Computed values

crystal & space group & case & measured & method & remark & result \\
\hline
GdScS3 & Pnma & - & volume 21.24 Å³/atom (diffraction) & HSEsol & - & volume 20.9 Å³ per atom \\
tungsten tetraboride & P6_3/mmc & - & WB4 (hexagonal hP10, P63/mmc): bulk modulus 262.5 GPa (single crystal, 295 K, single-crystal X-ray diffraction under pressure to 54 GPa) & r2SCAN+rVV10 & - & bulk modulus 308 GPa \\
ruthenia & Pa-3 & - & - & revPBE & - & isotropic modulus of rigidity 144 GPa; isotropic modulus of elasticity E 367 GPa; effective isotropic Poisson ratio 0.270; elastic stiffness coefficient c11 442 GPa; elastic stiffness coefficient c12 177 GPa; elastic stiffness coefficient c13 177 GPa \\
C15 Fe2Y & - & - & - & LAK & - & volume 18.3 Å³ per atom \\
orthorhombic zinc germanium dinitride & - & at the r2SCAN geometry & band gap 3.4 eV (direct) & PBE0 & - & calculated energy gap 3.95 eV \\
Cu3SbSe4 & I-42m & - & - & revPBE & - & bulk modulus 52 GPa \\
rhombohedral Sb & R-3m & - & bulk modulus 38.2 GPa (rhombohedral) & rVV10 & - & bulk modulus 35 GPa \\
filled skutterudite Fe4LaSb12 & - & - & bulk modulus 89 GPa (skutterudite, 298 K, 99% dense) & rVV10 & - & bulk modulus 80 GPa \\
LiMgO4V & Cmcm & - & a = 5.628, b = 8.612, c = 6.238 Å (293 K, diffraction, on the paper's own axes) & HSE & - & length of lattice vector a 5.630 angstrom; unit-cell parameter b 8.567 angstrom; unit-cell edge length c 6.213 angstrom \\
sodium octaborate & P2_1/c & - & volume 10.60 Å³/atom (diffraction) & r2SCAN+rVV10 & - & volume 10.1 Å³ per atom \\
1T-titanium(IV) telluride & - & - & a = 3.77, c = 6.49 Å (hexagonal) & GGA-PBE & - & length of lattice vector a 3.762 angstrom; unit-cell edge length c 7.001 angstrom \\
orthorhombic SiP & Cmc21 & - & formation enthalpy -62 kJ/mol (298 K, relative to white phosphorus) & optB88-vdW & - & E_form -0.15 eV per atom \\
lead hexaferrite (PbFe12O19) & - & - & - & HSEsol & - & calculated minimum direct energy gap 2.97 eV \\
α-selenious anhydride & - & - & - & HSE06+D3 & - & calculated minimum direct energy gap 5.46 eV \\
mercury thiochromite & Fd-3m & - & a = 10.201 Å (spinel) & r2SCAN+D3 & D3 may have made this false & length of lattice vector a 10.236 angstrom \\
rhombohedral cesium tribromogermanate & R3m & based on the r²SCAN-rVV10 crystal structure & - & evGW0 & - & calculated minimum direct energy gap 2.33 eV \\